Calculated properties

| Compound | Space group | Case | Method | Remark | Result | lab value |
|---|---|---|---|---|---|---|
| Se₆Sn₂Ti | - | atomically thin sheet, uniaxial strain ε_xx = +1.5%, x ∥ shortest lattice vector | LAK | - | calculated lowest direct band-gap energy E_dir 0.979 eV | - |
| HfIP | P3m1, No. 156 | - | PET-MAD-S 1.6+D3(BJ) (machine-learned potential) | - | min. optical phonon freq. at Γ (imag. as negative) 85.33 cm⁻¹ | - |
| WMoSe4 | Pmma | - | GFN1-xTB (tight binding) | doubtful: it relaxed to a cell whose proportions differ from the given one's by over 8% | harmonic mean of the directional hole effective masses 1.172 m₀ | - |
| ordered WTaGe₁.₅Si₂.₅ | Pm, No. 6 | - | DFT (PBEsol) | - | crystallographic density D_x 10.45 g/cm^3; mean nearest-neighbour (NN) spacing 2.649 angstrom; unit-cell parameter a 4.658 angstrom; unit cell dimension b 4.623 angstrom; c lattice constant 8.027 angstrom; β angle of the conventional unit cell 90.53 ° | - |
| AlBN₂ | P3m1, No. 156 | 8 GPa | rev-vdW-DF2 | - | volumetric strain -3.358 % | - |
| Sc2ZrGeO7 | Cmc21 | - | HSEsol | - | calculated lowest direct band-gap energy E_dir 3.421 eV | - |
| Co2Pd2Mn | R3m | +2.4% biaxial strain in the (0001) plane, other dimensions held | DFT (PBEsol) | - | spin polarization near E_F -45.50 %; avg. in-plane stress (+ = tension) 8.969 GPa | - |
| ordered Na₀.₅Li₀.₅TaO₃ | R3, No. 146 | - | SevenNet-l3i5 (machine-learned potential) | - | ΔE_f -2.7 eV per atom | - |
| BrNSr₂ | R3̄m, No. 166 | same cell size and shape as Sr₂NCl | DFT (PBE) | - | ε_s 14 | - |
| ordered Mg₀.₂₅Cd₀.₅Zn₀.₂₅S | P3m1, No. 156 | +1.6% [112̄0] uniaxial strain, lateral dimensions fixed | mBJ | - | harmonic mean of the directional hole effective masses 0.809 m₀ | - |
| YScN2 | P-3m1 | - | DFT (PBE) | doubtful: it includes the strain energy of another functional's geometry | ΔE_f -1.8 eV per atom | - |
| Fe₇MnN₂ | P4/mmm, No. 123 | - | DFT (PBE) | - | calculated band gap 0.0 eV | - |
| SnO | Pmn21 | -3% biaxial strain in the (010) plane | DFT-LDA | - | atomic volume 17 Å³/atom | unstrained SnO (P4/nmm): volume = 17.46 Å³/atom (diffraction) |
| tetragonal PbTiO3 | P4mm | -1.5% uniaxial strain along [110] | MACE-MPA-0 (machine-learned potential) | - | E_strained − E_unstrained 1.834 meV/atom; uniaxial normal stress (compression negative) -2.712 GPa | - |
| Cr₃FeO₆ | R3, No. 146 | -3% biaxial strain parallel to (0001) | MACE-MPA-0 (machine-learned potential) | - | atomic volume 10 Å³/atom | - |
| ordered ZnSe₀.₈₇₅Te₀.₁₂₅ | R3m, No. 160 | - | PET-OMat-S (machine-learned potential) | - | min. optical phonon freq. at Γ (imag. as negative) 23.98 cm⁻¹ | - |
| InSbSe3 | - | sheet | PET-OMat-S+D3(BJ) (machine-learned potential) | without LO-TO splitting | maximum zone-center phonon frequency (no LO-TO splitting) 208 cm⁻¹ | - |
| Co₂Ni₂PdPt₃ | P4mm, No. 99 | - | WC | doubtful: it includes the strain energy of another functional's geometry | ΔE_f 0.0 eV per atom | - |
| vacancy-ordered double perovskite Cs₂I₆Te | - | - | hybrid DFT (HSE06) | - | calculated lowest direct band-gap energy E_dir 2.194 eV | - |
| CuIr | P6̄m2, No. 187 | +2.25% biaxial strain parallel to (0001) | DFT (PBE) | - | min. optical phonon freq. at Γ (imag. as negative) 98.17 cm⁻¹ | - |
| HfLi₈O₆ | R3̄, No. 148 | - | WC | - | calculated lowest direct band-gap energy E_dir 5.639 eV | - |
| ordered ZnS₀.₈₇₅Se₀.₁₂₅ | P3m1, No. 156 | -0.75% biaxial strain parallel to (0001) | DFT (PBE) | - | unit-cell parameter a 3.842 angstrom; c lattice constant 25.44 angstrom; crystallographic density D_x 4.221 g/cm^3; mean nearest-neighbour (NN) spacing 2.357 angstrom; minimum first-shell distance around Zn 2.344 angstrom; first-shell Zn bond distance (max.) 2.471 angstrom | - |
| IrPt₃Si₄ | Pm, No. 6 | under biaxial strain of +2.4% in the (010) plane, other dimensions fixed | SCAN | - | density of states N(E) averaged over approximately E_F ± 0.2 eV 0.241 states/eV per atom | - |
| HfPtSi | F-43m | - | DFT (r2SCAN) | without LO-TO splitting | maximum zone-center phonon frequency (no LO-TO splitting) 260 cm⁻¹ | - |
| Pt | - | -0.5% biaxial strain parallel to (001) | DFT (PBE) | - | crystallographic density D_x 20.80 g/cm^3; mean nearest-neighbour (NN) spacing 2.791 angstrom; minimum first-shell distance around Pt 2.791 angstrom; first-shell Pt bond distance (max.) 2.809 angstrom; strain perpendicular to the (001) plane 0.748 % | unstrained Pt (cubic, Fm-3m): density = 21.4 g/cm³ |
| AgLi₂Sn | F4̄3m, No. 216 | 10 GPa | DFT-LDA | - | calculated band gap 0.0 eV | - |
| La2I3Br3 | P-6 | -1% biaxial strain in the (11-20) plane | DFT (PBEsol) | - | c lattice constant 4.491 angstrom; crystallographic density D_x 5.588 g/cm^3; mean nearest-neighbour (NN) spacing 3.150 angstrom; minimum first-shell distance around I 3.252 angstrom; first-shell I bond distance (max.) 4.110 angstrom; strain perpendicular to the (112̄0) plane 1.088 % | - |
| InN | - | - | SevenNet-0 (machine-learned potential) | without LO-TO splitting | maximum zone-center phonon frequency (no LO-TO splitting) 532 cm⁻¹ | InN (F-43m): highest zone-centre phonon = 457 cm⁻¹ (film, Raman scattering) |
| wurtzite AlSb | P63mc | -2.25% uniaxial strain along [0001], other dimensions held | DFT (r2SCAN) | - | E_strained − E_unstrained 5.805 meV/atom; uniaxial normal stress (compression negative) -2.812 GPa | - |
| O₈SiZr₃ | P4̄3m, No. 215 | under uniaxial strain of +1.2% in the [110] direction | GLLB-SC | - | calculated band gap 6.9 eV | - |
| CNb₂ | P3̄m1, No. 164 | under uniaxial strain of -0.75% in the [112̄0] direction | DFT (PBEsol) | - | calculated band gap 0.0 eV | unstrained NbC0.5 (alloy, orthorhombic): band gap = 0 eV (a metal, no gap) |
| CoFe₇ | Im3̄m, No. 229 | under biaxial strain of +2.4% in the (001) plane, other dimensions fixed | EAM (force field) | - | E_strained − E_unstrained 15.17 meV/atom; avg. in-plane stress (+ = tension) 8.290 GPa | - |